Calculated properties

rhombohedral Ba-Co-Al compound Ba₂CoAl (R3m, rhombohedral) by r²SCAN -> calculated VBM–CBM gap 0.00 eV
tetragonal NaLi₂WO₄ (sodium lithium tungsten oxide) (I4̄2m, tetragonal) by MN15-L -> calculated VBM–CBM gap 0.00 eV
hexagonal RbYbS₂ (rubidium ytterbium sulfide) (P6₃/mmc, hexagonal) by DD-PBE0 (remark: 4f levels left out) -> calculated VBM–CBM gap 3.72 eV
triclinic Zn₂HgSe₃ (zinc mercury selenide) (P1, triclinic) by HSE06 -> calculated VBM–CBM gap 0.97 eV
tetragonal UAsS (P4/nmm, tetragonal) by HSE06 -> calculated VBM–CBM gap 0.00 eV [lab value: band gap 0 eV (a metal, no gap)]
trigonal RbNiO₆I (P312, trigonal) by TASK -> calculated VBM–CBM gap 1.69 eV
tetragonal Hf-Mo-Ir compound Hf₅MoIr₄ (P4/mmm, tetragonal) by HSE06 -> calculated VBM–CBM gap 0.00 eV
orthorhombic AuS₂Cl (C222₁, orthorhombic) by DD-r²SCANH -> calculated VBM–CBM gap 1.89 eV
β-BiFeO₃ (Pnma, orthorhombic), external pressure of 6 GPa by HSE06 (remark: not the ground state) -> calculated VBM–CBM gap 1.95 eV
orthorhombic Sr-Ga-Bi compound Sr₂Ga₂Bi (Cmmm, orthorhombic), (001) biaxial strain, ε = +3% by HSE06 -> calculated VBM–CBM gap 0.00 eV
orthorhombic Hf-Cr-Os-Ru compound Hf₆CrOsRu₄ (Immm, orthorhombic) by HSE06 -> calculated VBM–CBM gap 0.00 eV
ZrCo6Pb4Si2 (P-6m2) by LDA -> calculated VBM–CBM gap 0.00 eV